ordered Sn$_{0.2}$Si$_{0.8}$ (C2/m)
functional: HSE06
calculated smallest direct gap: 0.999 eV

beryllium lead tin telluride (BePb$_{3}$Sn$_{2}$Te$_{6}$) (C2/m)
functional: HSE06
calculated smallest direct gap: 0.555 eV
hole mass (harmonic mean over directions): 0.223 m_e

lithium magnesium mercury arsenide (LiMgHgAs) (F$\bar{4}$3m)
functional: PBEsol
remark: doubtful: the gap is so narrow that the bands may be crossed or inverted
calculated smallest direct gap: 0.023 eV

B2NP (Pmn21), -2.25% uniaxial strain along [010]
functional: HSE06
calculated smallest direct gap: 1.727 eV

smithsonite (ZnCO3) (R-3c), -3% biaxial strain in the (11-20) plane
functional: HSE06
calculated smallest direct gap: 6.848 eV

ZnCd3SSe2Te (Cm), +2% uniaxial strain along [010]
functional: HSE06
calculated smallest direct gap: 1.445 eV
energy relative to the unstrained cell: 1.723 meV/atom
uniaxial stress, positive in tension: 0.985 GPa

Cs$_{3}$SbTe$_{3}$ (R3m)
functional: LDA
calculated smallest direct gap: 1.019 eV

rubidium sodium zinc sulfide (RbNaZnS$_{2}$) (C2/c), lattice fixed to that of CsNaZnS$_{2}$
functional: optPBE-vdW
calculated smallest direct gap: 2.126 eV

scandium aluminum nitride (Sc$_{5}$AlN$_{6}$) (Cmmm)
functional: DD-RSH-CAM
calculated smallest direct gap: 1.447 eV

aluminum zirconium oxide (Al$_{2}$ZrO$_{5}$) (Cmcm), ε$_{biax}$ = -0.5% in the (001) plane
functional: rev-vdW-DF2
calculated smallest direct gap: 4.923 eV

ordered In$_{0.25}$Ga$_{0.5}$Al$_{0.25}$P (P$\bar{4}$m2)
functional: HSE06
calculated smallest direct gap: 2.178 eV

tetradymite-type Sb$_{2}$SeTe$_{2}$ (R$\bar{3}$m), [1$\bar{1}$00]–[0001] shear strain: +2.25%
functional: evGW0@r²SCAN
calculated smallest direct gap: 0.309 eV
observed: unstrained Sb2SeTe2 (R-3m): band gap = 0.34 eV (296 K, optical transmission)

TlLiCa3O4 (Cm)
functional: DD-r²SCANH+SOC
calculated smallest direct gap: 4.280 eV

Mg2PbHg3Se3Te3 (Cm)
functional: HISS
calculated smallest direct gap: 1.543 eV
hole mass (harmonic mean over directions): 0.278 m_e

AsGeNa (P3m1)
functional: sX-LDA
calculated smallest direct gap: 0.933 eV

N$_{2}$Na$_{2}$Si (C2/m), lattice fixed to that of Na$_{2}$CN$_{2}$
functional: HSE06
calculated smallest direct gap: 2.601 eV